formula, symmetry, case, functional, calculated band gap [eV], expt.
Al2Ge2O7, C2/c, -, DFT (PBEsol), 3.53, -
CoV₃, Fm3̄m, -, r2SCAN meta-GGA, 0.00, -
RhSbTe, P2₁3, -, DD-r2SCANH with spin-orbit coupling, 0.66, -
sodium gadolinium sulfide, R3̄m, -, HSE06 hybrid DFT, 3.20, "NaGdS2 (R-3m): band gap = 3.76 eV (doped, band edge in photoluminescence excitation)"
Ge₁₇O₄₈Zn₁₅, R3, NM calculation, r2SCANh, 2.14, -
CsHgSe₃Y, Cmcm, -, HSE06+D3, 2.41, "band gap = 2.54 eV (orthorhombic, single crystal, (001) face, measured on (001) crystal face)"
BrO₃RbU, P2₁/m, -, DD-RSH-CAM with spin-orbit coupling, 5.28, -
CdMg₃S₄, R3̄m, -, HSE06 hybrid DFT, 2.89, -
double perovskite barium calcium tungstate, Fm3̄m, -, PBE0, 5.07, "Ba2CaWO6 (I4/m): optical gap = 3.6 eV (at room temperature, from the onset of optical absorption)"
AlFO₃Sr₂, P4/nmm, -, HSE06 hybrid DFT, 5.07, -
ZrSeS, P21/m, -, HSE06 hybrid DFT, 1.29, "ZrSeS (alloy, P-3m1): band gap = 1.32 eV (optical absorption)"
Ba16Cu15InO24, Cm, no spin, r2SCANh, 2.53, -